Simulation summary

formula, space group, system, method, remark, result, experiment
La2CaGeO, "P4/mmm, No. 123", -, HSE06, -, D(E) averaged from about 0.2 eV below to about 0.2 eV above E_F 0.668 states/eV per atom, -
CuTi2Ge, "P4/mmm, No. 123", +1% biaxial strain in the (001) plane, HSEsol, without LO-TO splitting, highest-frequency Γ mode without LO–TO splitting 340 cm⁻¹, -
D03 GaFe3, "Fm-3m, No. 225", -, PBEsol, -, D(E) averaged from about 0.2 eV below to about 0.2 eV above E_F 0.821 states/eV per atom; Fermi velocity averaged over the Fermi surface 2.558 10⁵ m/s; spin polarization near the Fermi level -41.09 %; maximum spin magnetic moment on a single atom 2.362 Bohr magnetons, "ordered moment 1.5 μB (for Fe, 298 K, site A)"
MgGdCu2, Fm-3m, -, SevenNet-l3i5 (machine-learned potential), -, Hill shear modulus 23.82 GPa; aggregate Young's modulus Y (VRH) 63.92 GPa; elastic modulus C11 96.83 GPa; elastic modulus C12 52.67 GPa; elastic modulus C44 25.05 GPa; Poisson's ratio (Hill) 0.342, -
Ge3Si5, R3m, -, HSE12s, without LO-TO splitting, highest-frequency Γ mode without LO–TO splitting 508 cm⁻¹, -
GaInZn4O7, "P63/mmc, No. 194", -2.4% biaxial strain in the (11-20) plane, HSE06, -, calculated E_gap 2.8 eV, "GaInZn4O7 (amorphous): optical gap 2.85 eV (298 K, nominal target composition, film Zn content differs, Tauc plot)"
Ti2W2S7Se, "P3m1, No. 156", -, r2SCAN+SOC, -, calculated E_gap 0.0 eV, -
wurtzite BAs, P63mc, -0.5% biaxial strain in the (10-10) plane, GFN1-xTB (tight binding), -, mean atomic volume 13 Å3/atom, unstrained BAs (F-43m): volume 13.63 Å³/atom (diffraction)
CdCaSi2N4, "I-4, No. 82", -, r2SCAN, -, static relative permittivity 12, -
K4Br2IClF4, "Amm2, No. 38", -, r2SCAN+SOC, doubtful, hole eff. mass (directional harmonic avg.) 1.901 m_0, -
Cu2AgAsTe4, "I-42m, No. 121", +0.8% biaxial strain in the (001) plane, MS0, -, D(E) averaged from about 0.2 eV below to about 0.2 eV above E_F 0.216 states/eV per atom, -
MoN2, "P-6m2, No. 187", -1% biaxial strain in the (0001) plane, r2SCAN, -, calculated smallest valence-to-conduction band gap at the same k-point 1.399 eV, -
PtRh2Cr, "C2/m, No. 12", -, r2SCAN, -, mean atomic volume 14 Å3/atom, -
Nb3TaTi2, "P3m1, No. 156", -, MACE-MPA-0 (machine-learned potential), without LO-TO splitting, highest-frequency Γ mode without LO–TO splitting 228 cm⁻¹, -
Sn3SbO4F3, "R3, No. 146", -, PBEsol, -, mean atomic volume 18 Å3/atom, -
SrHfO3, Cmcm, +1.5% biaxial strain in the (010) plane, PBEsol, -, static relative permittivity 55, "unstrained SrHfO3 (Pnma): static permittivity 31 (ceramic, at 1 MHz)"
Mo9Ti2Ta, "Immm, No. 71", -, r2SCAN, -, calculated E_gap 0.0 eV, -
Nb2O5, "Pmmn, No. 59", -, optB88-vdW, -, mean atomic volume 14 Å3/atom, Nb2O5 (C2/c): volume 11.91 Å³/atom (diffraction)
PdCa2N2, "I4/mmm, No. 139", -, r2SCAN-L, -, D(E) averaged from about 0.2 eV below to about 0.2 eV above E_F 0.909 states/eV per atom, -
Zr2HfS2Se4, "P3m1, No. 156", -, PET-OMAD-S+D3(BJ) (machine-learned potential), -, mean atomic volume 22 Å3/atom, -
GaAg2BTe3Se, "P1, No. 1", -, PET-OMAD-S+D3(BJ) (machine-learned potential), -, E_form 0.0 eV atom⁻¹, -
InRu3Ta2, "P4/mmm, No. 123", -, PET-MAD-S 1.6 (machine-learned potential), -, E_form -0.4 eV atom⁻¹, -
YTiN2, C2/m, -, AM05, -, calculated E_gap 0.0 eV, -
Fe8Pd, "I4/mmm, No. 139", -, PET-OMat-S (machine-learned potential), -, mean atomic volume 12 Å3/atom, -